DFT results

Calculations on layered hexagonal (held flat) AlN with La on 16.7% of the cation sites (clamped to the wurtzite phase's (0001) plane at 0% biaxial strain, one quasi-random Al40La8N48 cell) with r²SCAN (remark: not checked against measurements) yield a lattice constant a of 3.251 Å and a lattice constant c of 5.243 Å.
With r2SCAN+rVV10, we obtain for the Ruddlesden-Popper phase Ba2TiO4 ((001) film at 0% biaxial strain, space group Fmm2, the ideal Ruddlesden-Popper cell's axes a ≤ b) (remark: not checked against measurements) a lattice constant a of 4.000 Å, a lattice constant b of 4.000 Å, a lattice constant c of 13.276 Å, a volume per formula unit of 106.22 Å³ and a mean bond angle at the anions that join octahedra of 177.1 degrees.
With r2SCAN+rVV10, we obtain for planar-constrained hexagonal h-AlN with 33.3% of the cations replaced by Er (zero stress, one Al32Er16N48 special quasirandom structure (SQS)) (remark: not checked against measurements) a lattice constant a of 3.507 Å and a lattice constant c of 4.522 Å.
With r²SCAN, we obtain for hexagonal wurtzite AlN with a cation-site Ti fraction of 4.17% and an anion-site C fraction of 4.17% (zero stress, one Al46Ti2C2N46 special quasirandom structure (SQS)) (remark: not checked against measurements) a lattice constant a of 3.126 Å and a lattice constant c of 4.979 Å.
Calculations on layered hexagonal (held flat) GaN with Mg on 8.33% of the cation sites and Nb on 4.17% of the cation sites (stress-free, one quasi-random Ga42Mg4Nb2N48 cell) with GGA-PBEsol (remark: not checked against measurements) yield a lattice constant a of 3.340 Å and a lattice constant c of 4.679 Å.
With DFT-LDA, we obtain for Ni-doped polar orthorhombic HfO2 (Pca2₁) with Ni on 3.12% of cation sites and charge-compensating vacancies on 1.56% of O sites (zero stress, one Hf31NiO63 special quasirandom structure (SQS)) (remark: not checked against measurements) a lattice constant a of 5.178 Å, a lattice constant b of 4.973 Å and a lattice constant c of 5.008 Å.
With r2SCAN+rVV10, we obtain for polar orthorhombic (Pca21) Hf0.5Zr0.5O2 with Ga on 6.25% of the cation sites and Ta on 6.25% of the cation sites (zero stress, one Hf14Zr14Ga2Ta2O64 special quasirandom structure (SQS)) (remark: not checked against measurements) a lattice constant a of 5.253 Å, a lattice constant b of 5.010 Å and a lattice constant c of 5.045 Å.
Calculations on layered hexagonal (held flat) AlN with Ca on 8.33% of the cation sites and Ge on 8.33% of the cation sites (stress-free, one quasi-random Al40Ca4Ge4N48 cell) with r²SCAN (remark: not checked against measurements) yield a lattice constant a of 3.356 Å and a lattice constant c of 4.230 Å.
Calculations on TiO2 in the rutile structure with Y on 2 of the Ti sites and 1 O site left vacant in 8 formula units (coherent (110) epitaxy on MoO2, most stable of the configurations tested, C2, ideal rutile setting with a ≤ b) with DFT-LDA (remark: not checked against measurements; the rutile cell is partly reconstructed; functionals give different space groups; for one orientation of the dopants) yield a lattice constant a of 5.103 Å, a lattice constant b of 5.103 Å, a lattice constant c of 2.763 Å, a volume per formula unit of 35.26 Å³ and a largest deviation of a cell angle from 90° of 11.4 degrees.
Calculations on Be-substituted wurtzite ZnO (8.33% cation-site substitution) ((0001) film, +2% biaxial strain, one Zn44Be4O48 SQS) with GGA-PBEsol (remark: not checked against measurements) yield a lattice constant a of 3.245 Å and a lattice constant c of 5.038 Å.
Calculations on Au2Be (space group I4/mmm) with r²SCAN yield a lattice constant a of 2.896 Å and a lattice constant c of 10.266 Å.
With r2SCAN+rVV10, we obtain for the 180° domain wall on the (11-20) plane in wurtzite Al0.875Sc0.125N (armchair domain wall, single random-alloy snapshot (240 sites)) a lattice constant a (of a single domain) of 3.160 Å and a lattice constant c (of a single domain) of 4.998 Å.
With DFT-LDA, we obtain for planar-constrained hexagonal h-GaN with 8.33% of the cations replaced by B (on a wurtzite-phase (0001) template at -3% epitaxial strain, single quasirandom Ga44B4N48 supercell) (remark: not checked against measurements) a lattice constant a of 3.008 Å and a lattice constant c of 5.933 Å.
With r2SCAN+rVV10, we obtain for wurtzite AlN doped with Ca on 18.8% of cation sites and charge-compensated by vacancies on 6.25% of the N sites (zero stress, one Al39Ca9N45 special quasirandom structure (SQS)) (remark: not checked against measurements) a lattice constant a of 3.235 Å and a lattice constant c of 4.988 Å.
Calculations on Lu-substituted wurtzite GaN (50% cation-site substitution) (zero stress, one Ga24Lu24N48 special quasirandom structure (SQS)) with r2SCAN+rVV10 (remark: not checked against measurements) yield a lattice constant a of 3.471 Å and a lattice constant c of 5.215 Å.
Calculations on zinc blende AlN with Ca on 25% of the cation sites and Ti on 25% of the cation sites (stress-free, one quasi-random Al24Ca12Ti12N48 cell) with r2SCAN+rVV10 (remark: not checked against measurements) yield a lattice constant a of 4.631 Å.
With r2SCAN+rVV10, we obtain for Sr-substituted wurtzite Zn0.67Mg0.33O (4.17% cation-site substitution) (zero stress, one Zn30Mg16Sr2O48 special quasirandom structure (SQS)) (remark: not checked against measurements) a lattice constant a of 3.272 Å and a lattice constant c of 5.175 Å.
Calculations on zb-Al0.67Sc0.33N:Ga with Ga on 25% of cation sites (zero stress, one Al20Sc16Ga12N48 special quasirandom structure (SQS)) with DFT-LDA yield a lattice constant a of 4.524 Å.
With GGA-PBEsol, we obtain for sphalerite-type GaN with Zn and Hf occupying 4.17% and 4.17% of the cation sublattice, respectively (zero stress, one Ga44Zn2Hf2N48 special quasirandom structure (SQS)) (remark: not checked against measurements) a lattice constant a of 4.520 Å.
With DFT-LDA, we obtain for ZrO2:(Sc,Cl) in the polar Pca2₁ phase, 3.12% cation-site Sc and 1.56% anion-site Cl (zero stress, one Zr31ScO63Cl special quasirandom structure (SQS)) (remark: not checked against measurements) a lattice constant a of 5.226 Å, a lattice constant b of 5.028 Å and a lattice constant c of 5.038 Å.
With GGA-PBEsol, we obtain for polar orthorhombic (Pca21) ZrO2 with Al on 6.25% of the cation sites and Ta on 6.25% of the cation sites ((001) film, 0% biaxial strain, one Zr28Al2Ta2O64 SQS) (remark: not checked against measurements) a lattice constant a of 5.257 Å, a lattice constant b of 5.012 Å and a lattice constant c of 5.046 Å.
Calculations on rutile TiO2–SiO2 with (100) superlattice ordering (7 cation planes alternating with 1, zero external stress, symmetry P2/m, a, b, c directions of undistorted rutile) with r2SCAN+rVV10 (remark: not checked against measurements) yield a lattice constant a of 4.558 Å, a lattice constant b of 4.521 Å, a lattice constant c of 2.916 Å, a volume per formula unit of 30.04 Å³ and a largest deviation of a cell angle from 90° of 0.4 degrees.
With r2SCAN+rVV10, we obtain for rock-salt-structured MgO with Mg-site Be substitution (2 in 16 f.u.) (one quasi-random cell, (001) film clamped to the lattice of VN, space group P1, pseudocubic axes a ≤ b) (remark: not checked against measurements) a lattice constant a of 4.090 Å, a lattice constant b of 4.106 Å, a lattice constant c of 4.210 Å, a volume per formula unit of 17.67 Å³ and a largest deviation of a cell angle from 90° of 0.5 degrees.
Calculations on cation-deficient wurtzite Al0.75Sc0.25N with 2.08% of cation sites vacant to compensate Si on 6.25% of cation sites ((0001) film, -2% biaxial strain, one Al32Sc12Si3N48 SQS) with r2SCAN+rVV10 (remark: not checked against measurements) yield a lattice constant a of 3.148 Å and a lattice constant c of 5.085 Å.
With GGA-PBEsol, we obtain for polar orthorhombic (Pca21) Hf0.5Zr0.5O2 with Sb on 6.25% of the cation sites and compensating vacancies on 1.56% of the O sites (stress-free, one quasi-random Hf15Zr15Sb2O63 cell) (remark: not checked against measurements) a lattice constant a of 5.268 Å, a lattice constant b of 5.044 Å and a lattice constant c of 5.076 Å.
With DFT-LDA, we obtain for B-substituted wurtzite Al0.75Sc0.25N (8.33% cation-site substitution) ((0001) film, 0% biaxial strain, one Al32Sc12B4N48 SQS) (remark: not checked against measurements) a lattice constant a of 3.186 Å and a lattice constant c of 4.902 Å.
Calculations on layered hexagonal (held flat) Al0.75Sc0.25N with Gd on 16.7% of the cation sites (stress-free, one quasi-random Al28Sc12Gd8N48 cell) with GGA-PBEsol (remark: not checked against measurements) yield a lattice constant a of 3.521 Å and a lattice constant c of 4.453 Å.
With r2SCAN+rVV10, we obtain for Ruddlesden-Popper Sr3Ti2O7 with 2 Ca for Sr in 2 formula units (lowest arrangement found, stress-free, space group Cc, the ideal Ruddlesden-Popper cell's axes a ≤ b) (remark: not checked against measurements) a lattice constant a of 3.879 Å, a lattice constant b of 3.879 Å, a lattice constant c of 19.907 Å, a volume per formula unit of 149.79 Å³, a mean bond angle at the anions that join octahedra of 169.8 degrees and a largest deviation of a cell angle from 90° of 0.4 degrees.
With r²SCAN, we obtain for Pd2Sb (space group Cmc21) (axes a < c < b) a lattice constant a of 3.453 Å, a lattice constant b of 17.555 Å and a lattice constant c of 6.964 Å. Measurements on it find a = 3.354, b = 17.444, c = 6.909 Å (X-ray diffraction, on the paper's own axes).
With r2SCAN+rVV10, we obtain for (Mg, Hf) co-doped layered hexagonal Al0.67Sc0.33N with 2.08% Mg and 2.08% Hf on the cation sites, layers held flat (zero stress, one Al30Sc16HfMgN48 special quasirandom structure (SQS)) (remark: not checked against measurements) a lattice constant a of 3.443 Å and a lattice constant c of 4.301 Å.
Calculations on Y-substituted Al0.75Sc0.25N in the rocksalt structure (Y cation-site fraction 2.08%) (zero stress, one Al35Sc12YN48 special quasirandom structure (SQS)) with r2SCAN+rVV10 (remark: not checked against measurements) yield a lattice constant a of 4.193 Å.
Calculations on Be-doped polar orthorhombic ZrO2 (Pca2₁) with Be on 3.12% of cation sites and charge-compensating vacancies on 1.56% of O sites ((111) film, +2% biaxial strain, one Zr31BeO63 SQS) with GGA-PBEsol (remark: not checked against measurements) yield a lattice constant a of 5.297 Å, a lattice constant b of 5.111 Å and a lattice constant c of 5.086 Å.